DFT results

Compound  Symmetry  System  Method  Remark  Result  measured
D019 Ti3Sn  P63/mmc  -  PBEsol+DMFT  -  largest persistent d-electron local moment in the paramagnet 0.261 Bohr magnetons; largest instantaneous d-shell magnetic moment 1.694 Bohr magnetons  -
(001) C3Mo2Sc2 surface  C2/m  5.2 Å thick layer  r²SCAN  -  N(E) within ~0.2 eV of EF 0.644 states/eV per atom  -
Ge8MoTi2Zr  C222  -  PBEsol  -  theoretical band gap 0.00 eV  -
BiGe2Na2SbTe6  Cm  -  PBEsol  -  average distance from Bi to its 6 nearest neighbors 3.109 Å; average distance from Sb to its 6 nearest neighbors 3.052 Å  -
(001) AuPd2 surface  C2/c  9.2 Å thick layer  OFR2  -  theoretical band gap 0.00 eV  -
La4Ni3O8  I4/mmm  Fe substituting for Ni (site 1 of 2), 1 in 6  r²SCAN  -  a 3.977 Å; lattice parameter c 26.20 Å; doped-site bond distance d_avg, averaged over the 4 nearest neighbours 1.959 Å; atomic volume change ΔΩ/Ω0 1.903 %  -
(110) Al4Pd5Ta surface  P4/mmm  8.4 Å thick layer  HSE06  -  WF 4.70 eV  -
GeTe3Ti  -  substitutional I on the Te site in a sheet, 1 in every 24 substituted  optB86b-vdW  -  N(E) within ~0.4 eV of EF 0.754 states/eV per atom  -
Ti2VSi2Ge  Cmmm  (010) surface, 4.3 Å film  r²SCAN  -  N(E) within ~0.2 eV of EF 0.617 states/eV per atom  -
six-layer hexagonal barium ruthenate  -  substitutional Cu on the Ru site (site 2 of 2), 1 in every 6 substituted  r²SCAN  doubtful  total magnetic moment per cell 0.839 Bohr magnetons; largest local spin magnetic moment μ_spin 1.547 Bohr magnetons  -
Ge2Si  P-3m1  neutral Ge monovacancy (next to 3 Ge and 1 Si), 24-atom simulation cell, Ge-rich chemical potentials  PBEsol  doubtful  formation enthalpy 2.30 eV  -
φ-AgIn2  -  substitutional Ga on the Ag site, 1 in every 8 substituted  PBEsol  -  N(E) within ~0.4 eV of EF 0.363 states/eV per atom  -
CoGe2Ni7Si2  Pm  substitutional Fe on the Ni site (next to 1 Co, 1 Ge, 7 Ni and 4 Si), 1 in every 14 substituted  PBEsol  -  N(E) within ~0.4 eV of EF 0.580 states/eV per atom  -
(010) α-GaHO2 surface  -  5.9 Å thick layer  r²SCAN  -  surface formation energy 1.20 J/m²  -
CoNiSi  Pnma  -  r²SCAN  -  a 4.924 Å; b-axis lattice constant 3.648 Å; lattice parameter c 6.991 Å  a = 4.964 Å (powder, Guinier X-ray diffraction, on the paper's own axes)
AlCl6Fr2K  Fm-3m  -  PET-MAD-S 1.6 (machine-learned potential)  -  E_f -2.14 eV atom⁻¹  -
Cu2SiSe3  Imm2  (010) surface, 11.5 Å film  vdW-DF3-opt1  doubtful  WF 4.63 eV  -
GaMg2  P63/mmc  -  PBEsol  -  N(E) within ~0.4 eV of EF 0.403 states/eV per atom  -
(10-11) AuPd2Sn4 surface  R-3m  3.7 Å thick layer  r²SCAN  -  average nearest-neighbor distance ⟨dNN⟩ 2.664 Å; slab thickness between the outermost nuclei 1.721 Å; shortest interatomic distance d_min 2.648 Å  -
BaAsF  Cmcm  (001) surface, 10.7 Å film  PBEsol  -  N(E) within ~0.2 eV of EF 0.153 states/eV per atom  -
Ba2PtAl2  R-3m  -  LDA  -  N(E) within ~0.2 eV of EF 0.950 states/eV per atom  -
Pb6S5  C2/m  -  PBEsol  without LO-TO splitting  highest Γ-point phonon frequency 229 cm⁻¹  -
BeHg3S4  Amm2  -  PET-OMat-S (machine-learned potential)  -  bulk modulus K 54 GPa  -
(001) As3Pd2Sr3 surface  Cmcm  7.9 Å thick layer  HSE06  doubtful  WF 4.14 eV  -
(11-20) Br6MgRbSb surface  P312  7.1 Å thick layer  SOGGA  -  CBM depth below vacuum 3.60 eV  -
(11-20) Bi2CsNa5 surface  P3m1  10.9 Å thick layer  PBEsol  doubtful: the gap is so narrow that the bands may be crossed or inverted  theoretical band gap 0.11 eV  -
(010) CaSe3Sn2 surface  C2/m  19.0 Å thick layer  LDA  doubtful: it includes the strain energy of another functional's geometry  surface formation energy 0.60 J/m²  -
Zn4Si3GeO12  Cm  -  PBEsol  -  E_f -2.13 eV atom⁻¹  -
NTi4  Pm-3m  -  HISS  -  theoretical band gap 0.00 eV  -
SrAu2Zn2  I4/mmm  -  r2SCAN+SOC  -  N(E) within ~0.4 eV of EF 0.389 states/eV per atom  -
Y2TaNbSi2  P-4m2  neutral Y vacancy, 24-atom cell  PBEsol  -  N(E) within ~0.4 eV of EF 0.702 states/eV per atom  -
dihafnium selenide (Hf2Se)  -  thin film exposing the (0001) face, thickness ≈ 12 Å, Sn substituted for the outermost Hf  r²SCAN  -  N(E) within ~0.2 eV of EF 0.358 states/eV per atom  -